Al1 In1 Se3 in P61; r2SCAN+rVV10; volume: 26.6 Å³/atom
Al1 Sb1 Te1 Zn1 in Pmn21; r2SCAN+rVV10; volume: 28.7 Å³/atom
Ta1 Te2 V3 in C2/m; DFT-PBEsol; volume: 17.8 Å³/atom
Mg5CdSn6As12 in I-4; DFT-r2SCAN; volume: 27.7 Å³/atom
Ge1 S2 in I213; r2SCAN+rVV10; volume: 29.7 Å³/atom; vs measured: Ge1 S2 (I-42d): volume = 22.88 Å³/atom (diffraction)
TlGaTe2 in I4/mcm; r2SCAN+rVV10; volume: 30.6 Å³/atom; vs measured: volume = 30.48 Å³/atom (diffraction)
Ir2 Mg6 O9 in P-31m; DFT-r2SCAN; volume: 10.0 Å³/atom
B6 C5 Ti7 V2 in Cmmm; DFT-r2SCAN; volume: 9.5 Å³/atom
Li3 Sb1 Te3 in Pna21; DFT-r2SCAN; volume: 28.7 Å³/atom
K4 Se4 Sn1 in P-43n; r2SCAN+rVV10; volume: 33.7 Å³/atom
Cs2 Hf1 Na2 O4 in Ibam; r2SCAN+rVV10; volume: 19.8 Å³/atom
Cu1 P2 Sr3 in P3m1; r2SCAN+rVV10; volume: 30.6 Å³/atom
Cd1 S2 Sn1 in R-3m; r2SCAN+rVV10; volume: 22.2 Å³/atom
Ca3 Mg1 O4 in Cmmm; PBE0; volume: 12.7 Å³/atom
C1 Li1 Sc2 in P3m1; DFT-r2SCAN; volume: 19.5 Å³/atom
Ag2 S4 W1 in I-42m; DFT-r2SCAN; volume: 25.5 Å³/atom